Calculated properties

formula	space group	theory	volume [Å³ per atom]	measured
barium yttrium oxide (Ba2Y2O5)	C2/m, monoclinic	DFT (PBEsol)	17	-
Ga2AlBAs4	R3m, rhombohedral	r2SCAN meta-GGA	21	-
Al2GeSe	Pmmm, orthorhombic	r2SCAN meta-GGA	19	-
OsRh4	C2/m	SevenNet-0 (machine-learned potential)	14	-
Co8C3N	C2/m, monoclinic	r2SCAN meta-GGA	9	-
MoRu2Ni2	Fmm2	optB88-vdW	13	-
HPbOI	Pnma	SevenNet-0 (machine-learned potential)	23	volume = 21.56 Å³/atom (diffraction)
copper silver oxide (Cu5AgO2)	Cm, monoclinic	DFT (PBEsol)	12	-
ZnSbTe2Cl	C2/m	r2SCAN meta-GGA	29	-
intermetallic Ti8V3CrIr4	Pm-3m, cubic	MACE-MPA-0 (machine-learned potential)	15	-
ordered In0.25Ga0.75As	Amm2, orthorhombic	DFT (PBEsol)	25	-
intermetallic SrLa2Ag	P4mm, tetragonal	r2SCAN meta-GGA	35	-